DFT results

According to GFN1-xTB (tight binding), α-elemental tin (#227) has a Vickers hardness (empirical estimate) of 2.672 GPa, a longitudinal speed of sound in a polycrystal of 3.792 km/s, a transverse speed of sound in a polycrystal of 1.758 km/s and an elastic Debye temperature of 181.2 K. Measurements on Sn (Fd-3m) find a Debye temperature of 210 K (gray). Measurements on Sn (I41/amd) find a Vickers hardness of 7 kgf/mm² (microhardness), a longitudinal speed of sound of 3.32 km/s (293 K, isotropic solid) and a transverse speed of sound of 1670 m/s (298 K, rolled).
According to DFT-LDA, diamond-cubic germanium has a Vickers hardness (empirical estimate) of 7.514 GPa, a longitudinal speed of sound in a polycrystal of 5.076 km/s, a transverse speed of sound in a polycrystal of 3.035 km/s and an elastic Debye temperature of 355.1 K. In the lab, it shows a Vickers hardness of 780 kgf/mm² (diamond), a longitudinal speed of sound of 5.18 km/s (293 K), a transverse speed of sound of 3.2 km/s (cubic) and a Debye temperature of 374 K.
According to EDIP (force field), elemental silicon-III has a Vickers hardness (empirical estimate) of 2.115 GPa, a longitudinal speed of sound in a polycrystal of 7.502 km/s, a transverse speed of sound in a polycrystal of 2.370 km/s and an elastic Debye temperature of 302.7 K. Experimentally, it has a Debye temperature of 517 K (polycrystal, calorimetric, low-temperature heat capacity). Experimentally, Si (Fd-3m) has a Vickers hardness of 12 GPa, a longitudinal speed of sound of 8.929 km/s (298 K, quasi-isotropic) and a transverse speed of sound of 5.34 km/s.
At the DFT-LDA level, zinc-blende gallium(III) antimonide (#216) shows a Vickers hardness (empirical estimate) of 5.202 GPa, a longitudinal speed of sound in a polycrystal of 4.212 km/s, a transverse speed of sound in a polycrystal of 2.454 km/s and an elastic Debye temperature of 267.6 K. When GaSb (F-43m) is measured, the Vickers hardness is 3.9 GPa, the longitudinal speed of sound is 4.26 km/s (298 K), the transverse speed of sound is 2.52 km/s and the Debye temperature is 265 K (bulk value).
According to r²SCAN+SOC, Al4PN3 (#215) has a Vickers hardness (empirical estimate) of 14.55 GPa, a longitudinal speed of sound in a polycrystal of 9.878 km/s, a transverse speed of sound in a polycrystal of 5.686 km/s and an elastic Debye temperature of 807.8 K.
According to PET-OMAD-S (machine-learned potential), zinc-blende gallium monoarsenide has a Vickers hardness (empirical estimate) of 5.653 GPa, a longitudinal speed of sound in a polycrystal of 4.634 km/s, a transverse speed of sound in a polycrystal of 2.661 km/s and an elastic Debye temperature of 310.7 K. Experimentally, GaAs (F-43m) has a Knoop hardness of 7.5 GPa, a longitudinal speed of sound of 5.15 km/s (acoustic velocity for backward Brillouin scattering), a transverse speed of sound of 3.35 km/s (300 K) and a Debye temperature of 344 K (zincblende, 300 K).
At the SevenNet-0 (machine-learned potential) level, zinc-blende AlP (F-43m) shows a Vickers hardness (empirical estimate) of 4.633 GPa, a longitudinal speed of sound in a polycrystal of 7.415 km/s, a transverse speed of sound in a polycrystal of 3.645 km/s and an elastic Debye temperature of 442.8 K. In the lab, it shows a Vickers hardness of 9.4 GPa (zincblende) and a Debye temperature of 687 K (300 K).
According to r²SCAN+rVV10, zinc-blende InSb (F-43m) has a Vickers hardness (empirical estimate) of 3.374 GPa, a longitudinal speed of sound in a polycrystal of 3.630 km/s, a transverse speed of sound in a polycrystal of 1.989 km/s and an elastic Debye temperature of 202.3 K. In experiments on it, the Vickers hardness is 2.2 GPa (sphalerite, 50 g load), the longitudinal speed of sound is 3.7 km/s, the transverse speed of sound is 1.91 km/s (293 K) and the Debye temperature is 206 K (zinc blende, average value).